Computed values

With DFT (PBEsol), we obtain for Fe5 Mn2 Ni1 in P4mm, tetragonal a volume per atom of 10.9 A^3/atom.
Measurements on BaBiO3 (C2/m) find a volume of 16.42 Å³/atom (diffraction). With DFT (r2SCAN), we obtain for monoclinic BaBiO3 in C2/m, monoclinic a volume per atom of 16.6 A^3/atom.
Calculations on Al3 As3 B5 Sb5 in P3m1, trigonal with DFT-LDA yield a volume per atom of 19.5 A^3/atom.
Calculations on YbAu3B2 in P6/mmm with SG4 yield a volume per atom of 15.0 A^3/atom.
With DFT (PBEsol), we obtain for Ag1 Al3 Ni4 in P4/mmm, tetragonal a volume per atom of 12.2 A^3/atom.
In the lab, unstrained Cd1 Cs1 Pr1 Se3 (Cmcm) shows a volume of 32.43 Å³/atom (153 K, diffraction). With MACE-MPA-0 (machine-learned potential), we obtain for Cd1 Cs1 Pr1 Se3 in Cmcm, orthorhombic ((001) in-plane biaxial strain of -3%) a volume per atom of 32.8 A^3/atom.
Measurements on C26H28N4O2 (P21/c) at ambient pressure find a volume of 9.32 Å³/atom (243 K, diffraction). Calculations on C26H28N4O2 in P21/c, monoclinic (at a pressure of 0.5 GPa) with rVV10 yield a volume per atom of 8.6 A^3/atom.
Calculations on Ru3Ag2NiAl2 in P4/mmm with PET-OMat-S (machine-learned potential) yield a volume per atom of 14.5 A^3/atom.